Computed values

With DFT-PBEsol, we obtain for BaSrCuAsO (Cm) a volume per atom of 22.2 Å³/atom. With PET-OMAD-S (machine-learned potential), we obtain for ordered Cd0.5Hg0.5Te0.75S0.25 (P1) (-2% [001] uniaxial strain) a volume per atom of 31.7 Å³/atom. Calculations on PbMg2ZnSe4 (lead magnesium zinc selenide) (Pm) with DFT-r2SCAN yield a volume per atom of 27.9 Å³/atom. Calculations on the Mo-Al compound Mo7Al (Fm-3m) with DFT-r2SCAN yield a volume per atom of 15.7 Å³/atom. With PET-MAD-S 1.6 (machine-learned potential), we obtain for In2AlS4 (indium aluminum sulfide) (I-4) a volume per atom of 25.6 Å³/atom. With SevenNet-l3i5 (machine-learned potential), we obtain for KRbMnF5 (potassium rubidium manganese fluoride) (Pmmm) a volume per atom of 19.4 Å³/atom. With DFT-r2SCAN, we obtain for Ag2CuAl6 (Immm) a volume per atom of 17.5 Å³/atom. Calculations on the Pt-Pd compound Pt7Pd (Fm-3m) with DFT-r2SCAN yield a volume per atom of 15.3 Å³/atom. Calculations on Re3PtS4Te4 (R3m) with DFT-r2SCAN yield a volume per atom of 23.4 Å³/atom. In experiments on C10H8 (P21/c) at ambient pressure, the volume is 10.22 Å³/atom (173 K, diffraction). With MACE-MPA-0+D3(BJ) (machine-learned potential), we obtain for naphthalene (C10H8) (at 1.5 gigapascals) (remark: doubtful: it relaxed to a cell whose proportions differ from the given one's by over 8%) a volume per atom of 8.8 Å³/atom. With DFT-r2SCAN, we obtain for RbSrSb (rubidium strontium antimonide) (P6_3/mmc) a volume per atom of 37.2 Å³/atom. With DFT-PBEsol, we obtain for ordered PbZr0.5Ti0.5O3 (Pmm2) (under biaxial strain of +1.5% in the (001) plane) a volume per atom of 13.7 Å³/atom. With DFT-r2SCAN, we obtain for ordered CdS0.5Se0.25Te0.25 (P3m1) (-2% [0001] uniaxial strain) a volume per atom of 28.4 Å³/atom. With rev-vdW-DF2, we obtain for In3Ag2Co2Sb3 (P3m1) (-1.2% uniaxial strain along [1-100]) a volume per atom of 22.1 Å³/atom. With DFT-r2SCAN, we obtain for Al4BN4As (R3m) a volume per atom of 11.8 Å³/atom. Calculations on Co7GeSi6 (P4/mmm) with DFT-PBEsol yield a volume per atom of 10.7 Å³/atom.